When the Ni-Cd compound NiCd3 in Pm-3m, cubic is calculated with PET-OMat-S (machine-learned potential), the bulk modulus is 91 GPa.
We ran PET-OMat-S+D3(BJ) (machine-learned potential) on As2BIn2P in I-4m2, tetragonal and found that its bulk modulus is 73 GPa.
We ran PET-OMat-S (machine-learned potential) on the Li-Ag-In-Pb compound Li4AgInPb2 in R-3m, rhombohedral and found that its bulk modulus is 34 GPa.
When ordered AlAs0.25Sb0.75 in P-4m2, tetragonal is calculated with DFT (PBE), the bulk modulus is 53 GPa.
When AsClMg2 in P3m1, trigonal is calculated with PBE+D3(BJ), the bulk modulus is 51 GPa.
We ran PET-OMat-S (machine-learned potential) on TiMoMn2 in Fm-3m and found that its bulk modulus is 218 GPa.
When Ge2OF5 in C2/m is calculated with SevenNet-l3i5 (machine-learned potential), the bulk modulus is 73 GPa.
When chalcopyrite silver gallium ditelluride is calculated with DFT (r2SCAN), the bulk modulus is 47 GPa. When AgGaTe2 (I-42d) is measured, the bulk modulus is 41.2 GPa (by x-ray diffraction under pressure, on a powder).